Simulation summary

We ran HSE06@PBE on BiSbTe3 (P3m1, No. 156) (P = 0.5 GPa) and found that its theoretical bandgap energy is 0.47 eV. We ran r2SCAN on V6Na3N11 (P4bm, No. 100) (+3.6% biaxial (100) strain at constant perpendicular cell length) and found that its theoretical bandgap energy is 0.95 eV. When RuSbBr6 (P-31m, No. 162) is calculated with PBE+D3(BJ), the theoretical bandgap energy is 0.00 eV. When AuCu2Ag (P3m1, No. 156) is calculated with PBEsol, the theoretical bandgap energy is 0.00 eV. We ran r²SCAN0 on CuAu-I ordered GaInAs2 (P-4m2) (+0.5% biaxial strain in the (001) plane) and found that its theoretical bandgap energy is 1.57 eV. When Ga0.5In0.5As (alloy) is measured, the band gap is 0.8 eV (polycrystal, 100 K, direct, n = 5e16 to 2.5e18 cm-3, photoconductivity). When WMoO6 (Pmn21) is calculated with HSE06@PBE, the theoretical bandgap energy is 3.00 eV. When Li5ClBr4 (I4/mmm) is calculated with WC, the theoretical bandgap energy is 4.88 eV. When TiC2O6 (C2, No. 5) is calculated with HSE06, the theoretical bandgap energy is 4.98 eV. We ran PBE on Sr2RuBiO6 (P4/mmm) (on the lattice of Sr2RuNbO6) and found that its theoretical bandgap energy is 0.00 eV. We ran optB88-vdW on SnHfSe4 (P2/m, No. 10) and found that its theoretical bandgap energy is 0.00 eV. When ordered In0.5Al0.5P (Pmn2_1, No. 31) is calculated with HSE06, the theoretical bandgap energy is 2.27 eV. Experiment gives In0.5Al0.5P (zincblende random alloy, F-43m) a smallest direct gap of 2.6 eV (film, low-temperature optical absorption). We ran r2SCAN on NaC (I41/acd) and found that its theoretical bandgap energy is 3.71 eV. We ran LDA on InB3N2P2 (P3m1, No. 156) (lattice fixed to that of GaB3N2P2) and found that its theoretical bandgap energy is 0.00 eV. When anatase-type SnO2 is calculated with GW (G₀W₀@PBE), the theoretical bandgap energy is 3.45 eV. When SnO2 (P42/mnm) is measured, the band gap is 3.59 eV. We ran RPBE on Li4C2PN3 (Amm2, No. 38) (+2.4% [001] uniaxial strain) and found that its theoretical bandgap energy is 2.53 eV. We ran PBEsol on MgSc2Se4 (Fd-3m) (on the lattice of MgSc2S4) and found that its theoretical bandgap energy is 0.74 eV. Experiment gives unstrained MgSc2Se4 (Fd-3m) a band gap of 2.3 eV (powder, optical absorption).